Computed values

Compound	Symmetry	System	Functional	Remark	Calculated VBM–CBM gap [eV]	expt.
barium copper cobalt fluoride (BaCuCoF6)	C2, No. 5	-	HSE	-	2.54	-
LiLuRhSb	Imm2	-	r²SCAN	-	0.77	-
manganese gallium germanide (MnGaGe)	I4/mmm, No. 139	(100) surface, 7.8 Å slab	PBEsol+DMFT	-	0.00	-
Ti-Cu-Ga compound Ti4CuGa5	P4/m, No. 83	-	HSEsol	-	0.00	-
AlBN2	P-4m2, No. 115	(100) surface, 12.6 Å slab	HSE	-	3.62	-
cesium thallium chloride (Cs2TlCl5)	I4mm, No. 107	-	optB88-vdW	-	2.40	-
Ta-Cu compound TaCu2	P6/mmm, No. 191	-	r²SCAN	-	0.00	-
Ti2GaN MAX phase	-	(10-10) surface, 7.7 Å slab	HSE	-	0.00	-
Ti-Ta compound TiTa8	I4/mmm, No. 139	(100) surface, 14.7 Å slab	HSEsol	-	0.00	-
platinum silver boride (Pt2AgB)	P2_1/m, No. 11	(100) surface, 11.2 Å slab	r²SCAN	-	0.00	-
LiBaBiI5Cl	P1	-	GGA-PBEsol	-	2.45	-
Sc4Ga2Ge3O15	Cc	-	HSE	-	5.54	-
calcium mercury bromide (CaHgBr2)	R-3m, No. 166	(11-20) surface, 18.7 Å slab	LDA	doubtful: the cells may differ in a second way, such as a distortion that only some of them made, so their differences needn't come from the stated change	1.65	-
gallium tantalum oxide (GaTaO4)	Pbcn, No. 60	-	mBEEF	-	3.45	GaTaO4 (P2/c): band gap = 4.61 eV (powder, diffuse reflectance)
BaCuBiSe3	P21/m	-	HSEsol	-	1.43	-
ZrNbCGe	P-3m1, No. 164	(11-20) surface, 6.5 Å slab	HSE	-	0.00	-
Y3As2Bi	P-3m1, No. 164	(10-10) surface, 14.3 Å slab	r2SCAN+SOC	-	0.00	-
rubidium iridium telluride (RbIrTe2)	R-3m, No. 166	(11-20) surface, 8.2 Å slab	TASK	-	0.67	-
gold tin antimonide (Au5Sn2Sb2)	C2/m, No. 12	(010) surface, 4.4 Å slab	HSE	-	0.00	-
magnesium cadmium selenide (MgCd2Se3)	P-3m1, No. 164	-	N12-SX	-	0.91	-
rubidium sodium iridium chloride (Rb2NaIrCl6)	P-3m1, No. 164	-	BLYP	-	2.09	-
Mg-Hf-Zn compound MgHfZn2	Fm-3m, No. 225	(110) surface, 9.1 Å slab	SOGGA	-	0.00	-
Pt-Pd-In compound Pt2PdIn4	-	(10-11)-oriented slab, approximately 7 Å thick, indexed in the ordered unit cell, with Ga on the outermost In sites	HSE	-	0.00	-
NaCuHgGeS4	C2, No. 5	-	B3LYP	-	1.90	-